Simulation summary

DFT (r2SCAN) run on Zn5Hg2SeTe6 (Imm2) finished: average volume per atom = 29.4 Å³/atom
PET-MAD-S 1.6 (machine-learned potential) run on Ta2O5 (Cmmm), +1% biaxial strain in the (100) plane finished: average volume per atom = 14.0 Å³/atom [lab value: unstrained Ta2O5 (Pmmm): volume = 12.73 Å³/atom (diffraction)]
AM05 run on LiNb2O5 (Cmcm) finished: average volume per atom = 12.5 Å³/atom
MACE-MPA-0 (machine-learned potential) run on CdHgO2 (P4/mmm) finished: average volume per atom = 14.4 Å³/atom [lab value: CdHgO2 (C2/m): volume = 15.04 Å³/atom (diffraction)]
DFT (PBE) run on Er3Tb5Co2Pb2 (F-43m) finished: average volume per atom = 26.2 Å³/atom
DFT (PBE) run on cubic BaZrO3 (Pm-3m), uniaxial [001] strain of +2.4% finished: average volume per atom = 15.3 Å³/atom [lab value: unstrained BaZrO3 (Pm-3m): volume = 14.73 Å³/atom (diffraction)]
DFT-LDA run on Hf4S3SeTe4 (P3m1) finished: average volume per atom = 25.0 Å³/atom
DFT (PBEsol) run on Ru2CoNiSi8 (Cm), -3% uniaxial strain along [001] finished: average volume per atom = 13.4 Å³/atom
DFT (PBEsol) run on TiZrGe (Cmcm) finished: average volume per atom = 17.9 Å³/atom
DFT (PBEsol) run on AlBSb2 (R3m) finished: average volume per atom = 23.4 Å³/atom
MACE-MPA-0 (machine-learned potential) run on Li2MnV3O8 (P6_3mc) finished: average volume per atom = 10.9 Å³/atom
SevenNet-0+D3(BJ) (machine-learned potential) run on rock-salt KCl (Fm-3m) finished: average volume per atom = 30.8 Å³/atom [lab value: volume = 31.15 Å³/atom (diffraction)]
DFT (PBE) run on Ga2Al2NP3 (Pm) finished: average volume per atom = 18.3 Å³/atom
MACE-MPA-0 (machine-learned potential) run on NiAs-type PtSn (P63/mmc), -2% uniaxial strain along [11-20] finished: average volume per atom = 20.8 Å³/atom [lab value: unstrained PtSn (P63/mmc): volume = 19.91 Å³/atom (diffraction)]
SevenNet-l3i5 (machine-learned potential) run on InGaAlN3 (P3m1), uniaxial [11-20] strain of +1.2% finished: average volume per atom = 12.8 Å³/atom
DFT (PBEsol) run on Pb2HfNbO6 (P4mm), pressurized to 9 GPa finished: average volume per atom = 13.0 Å³/atom
MACE-MPA-0 (machine-learned potential) run on BeZn3Te4 (Cm) finished: average volume per atom = 28.0 Å³/atom
DFT (PBEsol) run on Al2BN3 (P6_3mc) finished: average volume per atom = 9.0 Å³/atom
DFT (PBEsol) run on SnSb2Se2Te2 (R-3m), +0.8% (0001) biaxial strain finished: average volume per atom = 27.9 Å³/atom
DFT (PBE) run on chalcopyrite MgSiN2 (I-42d), -1.5% uniaxial strain along [110] finished: average volume per atom = 10.7 Å³/atom
DFT-LDA run on WZ InAs finished: average volume per atom = 27.2 Å³/atom [lab value: InAs (F-43m): volume = 27.79 Å³/atom (diffraction)]
DFT (PBEsol) run on Ba3Zr3In2C2 (P-4m2) finished: average volume per atom = 24.7 Å³/atom
PET-OMat-S (machine-learned potential) run on KAs4O6I (P6/mmm), +1.5% (0001) biaxial strain finished: average volume per atom = 20.3 Å³/atom [lab value: unstrained KAs4O6I (P6/mmm): volume = 18.35 Å³/atom (diffraction)]
PET-OMat-S (machine-learned potential) run on PtNiTe2 (P-3m1), uniaxial [1-100] strain of +1.5% finished: average volume per atom = 20.4 Å³/atom
PET-OMat-S (machine-learned potential) run on TiOF (R-3m), -1% (0001) biaxial strain (remark: doubtful: it relaxed to a cell whose proportions differ from the given one's by over 8%) finished: average volume per atom = 10.7 Å³/atom
DFT (r2SCAN) run on CuBiF4 (R-3m) finished: average volume per atom = 14.0 Å³/atom
PET-OMat-S (machine-learned potential) run on Zn2SiO4 phase II, -1.5% (001) biaxial strain finished: average volume per atom = 11.7 Å³/atom [lab value: unstrained Zn2SiO4 (R-3): volume = 12.52 Å³/atom (diffraction)]
DFT (PBEsol) run on anatase-type ZrO2 (I41/amd), -1.5% biaxial strain in the (001) plane finished: average volume per atom = 14.1 Å³/atom [lab value: unstrained ZrO2 (P21/c): volume = 11.73 Å³/atom (298 K, diffraction)]
DFT (PBEsol) run on Ga3SbN4 (P3m1) finished: average volume per atom = 12.8 Å³/atom
DFT (PBEsol) run on Co3Ni3Sn4S4 (Cm) finished: average volume per atom = 15.3 Å³/atom
GFN1-xTB (tight binding) run on Pb3Se2Te (Immm), uniaxial [010] strain of -1.6% finished: average volume per atom = 26.9 Å³/atom
PET-OMat-S (machine-learned potential) run on Cs2Ge2Br3I3 (Pmmm), pressurized to 1.5 GPa finished: average volume per atom = 37.1 Å³/atom